DFT results

Formula & Space group & Functional & Average volume per atom [A^3/atom] & experimental value \\
\hline
ScTlPo2 & R-3m & DFT (r2SCAN) & 34.1 & - \\
BiSn2Te4 & R-3m & DFT (PBEsol) & 31.9 & - \\
BCuMgO₃ & P2₁/m, No. 11 & r²SCAN+rVV10 & 9.7 & - \\
Ca₄N₃Ni & Amm2, No. 38 & r²SCAN+rVV10 & 18.3 & - \\
RbSb₂Sn₂ & R3̄m, No. 166 & r²SCAN+rVV10 & 34.4 & - \\
niobium disulfide (NbS₂) & P3̄m1, No. 164 & DFT (r2SCAN) & 20.4 & - \\
dicobalt boride (Co₂B) & I4/mcm, No. 140 & DFT (r2SCAN) & 8.6 & volume 8.85 Å³/atom (diffraction) \\
BeLi₂Sb₂Zn & P4̄m2, No. 115 & r²SCAN+rVV10 & 18.4 & - \\
CaAgSb & Pnma & DFT (r2SCAN) & 24.9 & volume 24.75 Å³/atom (diffraction) \\
Ge₂Li₅ & R3̄m, No. 166 & DFT (r2SCAN) & 14.8 & - \\
Na3BO3 & Imm2 & DFT (r2SCAN) & 12.3 & Na3BO3 (P21/c): volume 12.18 Å³/atom (diffraction) \\
chalcopyrite cadmium germanium phosphide & - & hybrid DFT (HSE06) & 22.5 & volume 22.15 Å³/atom (diffraction) \\
CsInF3 & Fm-3m & r²SCAN+rVV10 & 20.2 & - \\
Co2AsS3 & P21 & DFT (PBEsol) & 13.4 & - \\
As₂GeLu₃Ru₃ & P6̄, No. 174 & DFT (r2SCAN) & 17.3 & - \\
LiPSr & P6₃/mmc, No. 194 & r²SCAN+rVV10 & 22.0 & - \\
GeLi & I4₁/a, No. 88 & hybrid DFT (HSE06) & 17.1 & volume 17.23 Å³/atom (293 K, diffraction) \\
ZrTi3As2 & I4/mmm & DFT (r2SCAN) & 16.8 & - \\
CaYB3C2 & Amm2 & DFT (PBEsol) & 11.9 & - \\
AlCa₂Mg₃ & P6₃/mmc, No. 194 & DFT (r2SCAN) & 26.1 & - \\
AgPb₃Rb & I4mm, No. 107 & DFT (r2SCAN) & 32.9 & - \\
Zr6CoAl2 & P-62m & DFT (r2SCAN) & 20.2 & - \\
Ca₂CsO₁₀V₃ & P4/mmm, No. 123 & DFT (r2SCAN) & 12.6 & - \\
LuYAu2 & Fm-3m & DFT (PBEsol) & 21.7 & - \\
HgLa₂O₂Se₂ & P4₂/nmc, No. 137 & DFT (r2SCAN) & 22.3 & - \\
BO₉Sm₃W & P6₃, No. 173 & DFT (r2SCAN) & 12.5 & - \\
GaO₃Rh & R3c, No. 161 & DFT (r2SCAN) & 10.2 & - \\
thallium monotelluride (TlTe) & Fm3̄m, No. 225 & r²SCAN+rVV10 & 31.7 & TlTe (I4/mcm): volume 32.37 Å³/atom (diffraction) \\
Ba4SnTe5 & Imm2 & DFT (r2SCAN) & 42.5 & - \\
KLaZn2O4 & P-3m1 & DFT (r2SCAN) & 15.2 & - \\
metaarsenous acid (HAsO₂) & Pc, No. 7 & r²SCAN+D4 & 12.9 & - \\
AcAlGaH & P3m1, No. 156 & DFT (r2SCAN) & 20.3 & - \\